First-principles data

compound  symmetry  system  theory  remark  result  measured
indium monosulfide  I4/mcm  -  DFT (PBE)  -  lattice parameter a 7.941 Å; c 6.672 Å; volumetric mass density 4.638 g cm⁻³; mean nearest-neighbour (NN) spacing 2.719 Å; d$_{min}$(S–first shell) 2.513 Å; first-shell S bond distance (max.) 2.513 Å  InS (Pnnm): density 5.18 g/cm³
Ag1 Cl6 K2 Sb1  Fm$\bar{3}$m  -  DFT (PBEsol)  -  lattice parameter a 10.46 Å; volumetric mass density 3.017 g cm⁻³; mean nearest-neighbour (NN) spacing 2.830 Å; d$_{min}$(K–first shell) 3.700 Å; first-shell K bond distance (max.) 3.700 Å  -
Ga1 Mg2 Ni3  R$\bar{3}$m  uniaxially strained by +4.5% along [1$\bar{1}$00]  DFT (PBEsol)  -  lattice parameter a 5.114 Å; c 11.26 Å; volumetric mass density 5.915 g cm⁻³; mean nearest-neighbour (NN) spacing 2.500 Å; d$_{min}$(Ni–first shell) 2.372 Å; first-shell Ni bond distance (max.) 2.940 Å  -
Al1 Fe9 Ga2  I4/mmm  -  DFT (PBE)  -  lattice parameter a 4.165 Å; c 16.73 Å; volumetric mass density 7.657 g cm⁻³; mean nearest-neighbour (NN) spacing 2.505 Å  -
Ge1 Si1  Cm  -2% (010) biaxial strain  DFT (PBEsol)  -  lattice parameter a 20.00 Å; length of lattice vector b 3.976 Å; c 6.667 Å; volumetric mass density 4.014 g cm⁻³; mean nearest-neighbour (NN) spacing 2.365 Å; d$_{min}$(Si–first shell) 2.333 Å  -
La2 O6 Sc1 Y1  Amm2  under 15 GPa  DFT (PBEsol)  -  lattice parameter a 3.724 Å; length of lattice vector b 8.938 Å; c 8.090 Å; volumetric mass density 6.262 g cm⁻³; mean nearest-neighbour (NN) spacing 2.147 Å; d$_{min}$(La–first shell) 2.283 Å  -
CaWO4  I41/a  -  DFT (PBE)  -  lattice parameter a 5.315 Å; c 11.52 Å; volumetric mass density 5.875 g cm⁻³; mean nearest-neighbour (NN) spacing 1.919 Å; d$_{min}$(Ca–first shell) 2.470 Å; first-shell Ca bond distance (max.) 2.509 Å  a = 5.242, c = 11.372 Å (scheelite, 298 K, X-ray diffraction), density 6.06 g/cm³ (scheelite, 298 K)
Mg4 S1 Se1 Te2  Pm  under 1.5 GPa  DFT (PBE)  -  lattice parameter a 6.014 Å; length of lattice vector b 4.315 Å; c 8.713 Å; volumetric mass density 3.403 g cm⁻³; mean nearest-neighbour (NN) spacing 2.563 Å  -
Al1 B1 N2  P$\bar{6}$m2  -  rVV10  -  lattice parameter a 2.894 Å; volumetric mass density 2.303 g cm⁻³; mean nearest-neighbour (NN) spacing 1.671 Å  -
ScInN2  R-3m  at 12 GPa  DFT (PBEsol)  -  lattice parameter a 3.196 Å; c 15.26 Å; volumetric mass density 6.928 g cm⁻³; mean nearest-neighbour (NN) spacing 2.223 Å; d$_{min}$(In–first shell) 2.279 Å; first-shell In bond distance (max.) 2.279 Å  -
Sn2 Ti1 Zr1  Pmn2$_{1}$  -2.25% (010) biaxial strain  DFT (r2SCAN)  -  lattice parameter a 4.142 Å; length of lattice vector b 7.496 Å; c 5.486 Å; volumetric mass density 7.340 g cm⁻³; mean nearest-neighbour (NN) spacing 2.801 Å; d$_{min}$(Zr–first shell) 2.864 Å  -
Ge1 Sn2 Te3  P$\bar{3}$m1  uniaxially strained by +0.8% along [1$\bar{1}$00]  DFT (PBE)  -  lattice parameter a 4.448 Å; c 10.83 Å; volumetric mass density 6.226 g cm⁻³; mean nearest-neighbour (NN) spacing 3.110 Å; d$_{min}$(Te–first shell) 3.039 Å; first-shell Te bond distance (max.) 3.188 Å  -
Cu2Sb  P4/nmm  -  DFT (r2SCAN)  -  lattice parameter a 4.001 Å; c 6.055 Å; volumetric mass density 8.527 g cm⁻³; mean nearest-neighbour (NN) spacing 2.592 Å; d$_{min}$(Cu–first shell) 2.567 Å; first-shell Cu bond distance (max.) 2.836 Å  a = 4.001, c = 6.104 Å (diffraction), density 8.339 g/cm³
Al5 Ga1 N6  P3m1  -  DFT (PBEsol)  -  lattice parameter a 3.124 Å; c 15.06 Å; volumetric mass density 3.764 g cm⁻³; mean nearest-neighbour (NN) spacing 1.899 Å  -
Ga7 Te10  R32  under 6 GPa  DFT (r2SCAN)  -  lattice parameter a 13.71 Å; c 17.29 Å; volumetric mass density 6.248 g cm⁻³; mean nearest-neighbour (NN) spacing 2.549 Å; d$_{min}$(Te–first shell) 2.528 Å; first-shell Te bond distance (max.) 2.629 Å  Ga7 Te10 (R32) at ambient pressure: a = 14.323, c = 17.855 Å (diffraction)
As1 Sb3 Zn6  R$\bar{3}$m  -  DFT (r2SCAN)  -  lattice parameter a 8.532 Å; c 11.16 Å; volumetric mass density 5.893 g cm⁻³; mean nearest-neighbour (NN) spacing 2.589 Å  -
Ga4As3P  Cm  -3% biaxial strain in the (001) plane  DFT (PBEsol)  -  lattice parameter a 14.26 Å; length of lattice vector b 3.834 Å; c 6.887 Å; volumetric mass density 5.251 g cm⁻³; mean nearest-neighbour (NN) spacing 2.373 Å; d$_{min}$(Ga–first shell) 2.347 Å  -
nitratine (NaNO3)  R-3c  -0.75% biaxial strain in the (11-20) plane  DFT (PBE)  -  lattice parameter a 5.140 Å; c 16.91 Å; volumetric mass density 2.175 g cm⁻³; mean nearest-neighbour (NN) spacing 1.498 Å; d$_{min}$(N–first shell) 1.267 Å; first-shell N bond distance (max.) 1.268 Å  unstrained NaNO3 (nitratite, R-3c): density 2.29 g/cm³ (specific gravity); unstrained NaNO3 (soda niter (calcite type), R-3c): a = 5.07, c = 16.829 Å (298 K, X-ray diffraction)
Fe1 Ni1 Pt2  P4/mmm  -  DFT (PBE)  -  lattice parameter a 3.864 Å; c 3.684 Å; volumetric mass density 15.24 g cm⁻³; mean nearest-neighbour (NN) spacing 2.669 Å  a = 3.871, c = 3.635 Å (ferronickelplatinum), density 15.39 g/cm³ (ferronickelplatinum)
Al1 Ga1 Sb2  P$\bar{4}$m2  -2% (001) biaxial strain  DFT (PBE)  -  lattice parameter a 4.319 Å; c 6.316 Å; volumetric mass density 4.796 g cm⁻³; mean nearest-neighbour (NN) spacing 2.674 Å; d$_{min}$(Al–first shell) 2.677 Å; first-shell Al bond distance (max.) 2.677 Å  -
Ag1 Au2 Sn1  P$\bar{6}$m2  -  DFT (PBEsol)  doubtful  lattice parameter a 4.213 Å; c 5.494 Å; mean nearest-neighbour (NN) spacing 2.752 Å  -
Al1 Co1 Mo1 Ti1  Pmmm  -  DFT (PBE)  -  lattice parameter a 3.205 Å; length of lattice vector b 4.093 Å; c 4.284 Å; volumetric mass density 6.788 g cm⁻³; mean nearest-neighbour (NN) spacing 2.599 Å; d$_{min}$(Co–first shell) 2.599 Å  -
Mg4AuBi2Sb3  Pm  -  DFT (PBE)  -  lattice parameter a 7.430 Å; length of lattice vector b 4.770 Å; c 8.742 Å; volumetric mass density 5.788 g cm⁻³; mean nearest-neighbour (NN) spacing 2.828 Å; interaxial angle β in the conventional cell 93.91 °  -
delafossite copper indium oxide  -  +2.25% (11$\bar{2}$0) biaxial strain  DFT (PBEsol)  -  lattice parameter a 3.347 Å; c 17.65 Å; volumetric mass density 6.261 g cm⁻³; mean nearest-neighbour (NN) spacing 1.933 Å; d$_{min}$(In–first shell) 2.189 Å; first-shell In bond distance (max.) 2.229 Å  unstrained CuInO2 (3-layer polytype, R-3m): a = 3.29, c = 17.39 Å (powder)
Al1 Ga1 P2  P$\bar{4}$m2  +2% (001) biaxial strain  DFT (PBE)  -  lattice parameter a 3.973 Å; c 5.400 Å; volumetric mass density 3.091 g cm⁻³; mean nearest-neighbour (NN) spacing 2.399 Å; d$_{min}$(P–first shell) 2.396 Å; first-shell P bond distance (max.) 2.408 Å  -
Co1 Ru1 Ta1 Ti1  P4mm  +2% (110) biaxial strain  DFT (PBE)  -  lattice parameter a 3.082 Å; c 6.301 Å; volumetric mass density 10.79 g cm⁻³; mean nearest-neighbour (NN) spacing 2.629 Å; d$_{min}$(Ta–first shell) 2.661 Å; first-shell Ta bond distance (max.) 3.230 Å  -
Cd1 Mg6 O8 Zn1  P4/mmm  -0.75% (001) biaxial strain  DFT (PBE)  -  lattice parameter a 4.331 Å; c 8.735 Å; volumetric mass density 4.577 g cm⁻³; mean nearest-neighbour (NN) spacing 2.124 Å; d$_{min}$(O–first shell) 2.032 Å; first-shell O bond distance (max.) 2.335 Å  -
hexagonal barium chloride  -  -  DFT (PBEsol)  -  lattice parameter a 7.978 Å; c 4.582 Å; volumetric mass density 4.107 g cm⁻³; mean nearest-neighbour (NN) spacing 3.108 Å  a = 8.113, c = 4.675 Å (hexagonal); BaCl2 (α, monoclinic): density 3.856 g/cm³ (297 K)
Ru2 Si2 Y1  I4/mmm  -  DFT (PBEsol)  -  lattice parameter a 4.136 Å; c 9.506 Å; volumetric mass density 7.090 g cm⁻³; mean nearest-neighbour (NN) spacing 2.514 Å; d$_{min}$(Si–first shell) 2.355 Å; first-shell Si bond distance (max.) 2.499 Å  a = 4.158, c = 9.546 Å (ThCr2Si2-type body-centered tetragonal, quoted experimental structure)
In1 S4 Sn1 Ta2  P$\bar{6}$m2  uniaxially strained by +1.5% along [0001]  DFT (PBEsol)  -  lattice parameter a 3.280 Å; c 35.45 Å; volumetric mass density 7.276 g cm⁻³; mean nearest-neighbour (NN) spacing 2.556 Å; d$_{min}$(Sn–first shell) 2.814 Å; first-shell Sn bond distance (max.) 2.848 Å  -
Si2 Ti1 Zr1  P2$_{1}$/m  -3% (100) biaxial strain  DFT (PBEsol)  -  lattice parameter a 5.225 Å; length of lattice vector b 3.586 Å; c 6.533 Å; volumetric mass density 5.299 g cm⁻³; mean nearest-neighbour (NN) spacing 2.488 Å; d$_{min}$(Si–first shell) 2.379 Å  -
Ti3Pt3Ge2Si  P3m1  +0.5% biaxial strain in the (0001) plane  DFT (PBE)  -  lattice parameter a 4.233 Å; c 10.29 Å; volumetric mass density 9.381 g cm⁻³; mean nearest-neighbour (NN) spacing 2.563 Å; d$_{min}$(Pt–first shell) 2.525 Å; first-shell Pt bond distance (max.) 2.620 Å  -